We ran DFT-r2SCAN on the point defect Ga_Al in Nb2AlC MAX phase [P63/mmc] (1 of 8 replaced) and found that its density of states N(E) averaged over approximately EF ± 0.4 eV is 0.343 states/eV per atom.

We ran r2SCAN+D3(BJ) on BiSbSeTe2 [P2/m] and found that its electron band mass is 0.10 m_e.

When NiAs-type BiNi is calculated with r2SCAN+rVV10, the density of states N(E) averaged over approximately EF ± 0.4 eV is 0.595 states/eV per atom.

When Al5P2As3 [I-4m2] is calculated with SCAN (remark: doubtful: it includes the strain energy of another functional's geometry), the formation energy from the elements is -0.65 eV atom⁻¹.

In the lab, bulk SnO2 (P42/mnm) shows a band gap of 3.6 eV (300 K, optical). We ran DFT-PBEsol on pyrite-type SnO2 (001) (7.8 Å thick) and found that its calculated band gap Eg is 0.50 eV.

When a two-dimensional (2D) nanosheet of CdI2 is calculated with PBE+D4, the EA is 3.94 eV.

We ran DFT-r2SCAN on the point defect Ta_Nb in rhombohedral KNbO3 [R3m] (1 of 7 replaced) and found that its energy of substitution is -0.59 eV.

We ran DFT-PBEsol on the neutral point defect Va_Ge (site 2 of 5) in ordered Sn0.1Si0.4Ge0.5 [Cm] (30-atom simulation cell, with respect to the elemental phases) and found that its formation enthalpy is 2.44 eV.

When cubic BAs (110) [F-43m] (20.4 Å thick) is calculated with PBE+D3(BJ), the E_vac − E_VBM is 4.93 eV.

When ordered Ga0.5Al0.5P (11-20) [R3m] (9.7 Å thick) is calculated with LAK, the E_vac − E_VBM is 5.96 eV.

When the neutral point defect Au_Sc in ScAuGe [P63mc] (36 atoms/cell) is calculated with DFT-r2SCAN, the average nearest-neighbor outward relaxation at the defect site is -0.005 Å and the largest host-atom relaxation distance is 0.121 Å.

When Li2TaSbN4 (010) [C2/m] (6.1 Å thick) is calculated with PET-OMAD-S (machine-learned potential), the surface energy γ is 1.83 J m-2.